Simulation summary

[HSE06] C2H8CaN2O4Te2 in P21/c, at 8 GPa: calculated band gap = 3.77 eV
[r2SCANh] β-CuCNS in R3m: calculated band gap = 3.26 eV; vs experiment: band gap 3.6 eV (beta, hexagonal (rhombohedral), powder, UV-visible absorption)